Computed values

crystal	space group	system	functional	remark	computed band gap [eV]	lab value
Ba1 O3(010) surface	#41	10.7 Å thin film	HSE06	-	4.30	-
Au1 In1 Te3 Zr1(010) surface	#11	6.1 Å thin film	PBEsol	-	0.00	-
Fe3 Mn1 Ni3 Pt1	#8	-	HSE06	not the ground state	0.00	-
Mg2 Sc1 Y3(101) surface	#123	10.4 Å thin film	v2-sregTM	-	0.00	-
scandium orthoniobate(110) surface	#12	11.1 Å thin film	r²SCAN	-	3.89	ScNbO4 (P2/c): optical gap 4.8 eV (from a fit with excitons, not a Tauc plot, at room temperature, by diffuse reflectance, on a powder)
Ag3 Sn1	-	slab cut parallel to the (0001) plane, thickness of about 7 Å, with substitution of the outermost Sn by Bi	r²SCAN+rVV10	-	0.00	-
Al3Se4	C2/m	-	r²SCAN+D3(BJ)	-	0.00	-
Ag1 F4 Pd1(001) surface	#14	11.2 Å thin film	r²SCAN+SOC	-	0.28	-